DFT-LDA gives BC3Nb6 [#38] a density of electronic states g(E) within roughly 0.2 eV on either side of the Fermi level of 0.434 states/eV per atom.
PBE0@PBE gives Ga2AlAs3 [Imm2] (+1% biaxial strain in the (001) plane) a calculated Eg (direct) of 2.160 eV.
GGA-PBE predicts that a sheet of HfZrS2Se2 (+2% biaxial strain in its plane) has an IP of 6.20 eV.
r²SCAN gives MgZn3O4 [P3m1] (+1.6% biaxial strain in the (0001) plane) an ε⊥ (normal to the (0001) plane) of -1.843 %.
HSE06@PBE gives CdCl2 [R-3m] (+2% uniaxial strain along [11-20]) a calculated Eg (direct) of 4.830 eV. As measured, unstrained CdCl2 (R-3m) has a band gap of 6.4 eV (single crystal, near-normal-incidence reflectance).
DFT-LDA predicts that L10 PdPt has a density of electronic states g(E) within roughly 0.2 eV on either side of the Fermi level of 1.808 states/eV per atom and a mean Fermi velocity ⟨vF⟩ of 3.442 10⁵ m/s.
GGA-PBE predicts that As4Cd4Co4LaY [#6] (with the lattice vectors of LaYCo4Au4As4) has a density of electronic states g(E) within roughly 0.4 eV on either side of the Fermi level of 0.630 states/eV per atom.
GGA-PBE gives Ruddlesden-Popper Sr2SnO4 [I4/mmm] a cell volume per atom of 15.3 Å3/atom.
PET-OMat-S (machine-learned potential) predicts that C3Ge3PbSi5 [#156] has a shear modulus (VRH average) of 51.23 GPa, a polycrystalline Young's modulus (Hill) of 129.5 GPa, an elastic stiffness constant C11 of 147.5 GPa, an elastic stiffness constant C12 of 53.55 GPa, an elastic stiffness constant C13 of 54.40 GPa and an elastic stiffness constant C33 of 212.2 GPa.
PBE+D3(BJ) predicts that ReSe4W [#187] (at a pressure of 2 GPa) has a density of electronic states g(E) within roughly 0.2 eV on either side of the Fermi level of 0.521 states/eV per atom and a largest atomic spin magnetic moment of 0.000 μ_B.
GGA-PBEsol gives a two-dimensional crystal of NbS6W2 (+2.4% uniaxial strain along the shortest lattice vector) an electron work function of 5.80 eV.
GGA-PBEsol predicts that w-boron nitride [#186] has a softest optical mode frequency at q = 0 (negative if unstable) of 468.0 cm^-1.
GGA-PBEsol gives Si5Sn3 [#215] (uniaxially strained by -1.2% along [111]) a softest optical mode frequency at q = 0 (negative if unstable) of 63.59 cm^-1.
GFN1-xTB (tight binding) gives Ge7Sn [#156] a cell volume per atom of 25.2 Å3/atom.
revPBE gives corundum-type titanium(III) oxide (remark: doubtful) a density of electronic states g(E) within roughly 0.2 eV on either side of the Fermi level of 0.348 states/eV per atom.
r²SCAN gives HfO2 [C2/m] a conduction-band effective mass of 2.42 m₀.
SevenNet-0+D3(BJ) (machine-learned potential) predicts that wurtzite-derived β-copper gallium oxide has a K0 of 101 GPa. In experiments on CuGaO2 (delafossite, R-3m), the bulk modulus is 202 GPa (powder).
GW (G₀W₀@PBE) predicts that AlLuO3 [#156] (remark: doubtful: the result may have an error that comes from the set-up or the analysis) has a calculated Eg (direct) of 2.180 eV.
r²SCAN predicts that AlLa2LuO6 [#12] (uniaxially strained by -2.4% along [010]) has a conduction-band effective mass of 1.14 m₀.
GGA-PBEsol predicts that Cr3Mo3Pb2 [#155] has an E_form of 0.52 eV/atom.
rev-vdW-DF2 predicts that Rb2Ge2Cl3I3 [Pmmm] (remark: doubtful: the gap is so narrow that the bands may be crossed or inverted) has a calculated energy gap of 0.10 eV.
PBE+U predicts that RbFeMo2O8 [P-3m1] has a unit-cell edge length a of 5.761 Å and a unit cell dimension c of 7.765 Å. When RbFeMo2O8 (P-3m1) is measured, a = 5.69, c = 7.48 Å.
GGA-PBE gives ScInAl2N4 [P3m1] (-2.25% biaxial strain in the (11-20) plane, other dimensions held) a softest optical mode frequency at q = 0 (negative if unstable) of 79.94 cm^-1, a mean high-frequency relative permittivity of 5.820 and a long-wavelength index of refraction (isotropic average) of 2.413.
GGA-PBE predicts that BReTi [#69] has a crystallographic density Dx of 11.50 g/cm³, a nearest-neighbor distance averaged over all atoms of 2.347 Å, a unit-cell edge length a of 4.661 Å, a unit-cell parameter b of 7.636 Å, a unit cell dimension c of 7.950 Å and a ⟨dNN⟩ (Ti site, 15-fold coordination) of 2.728 Å.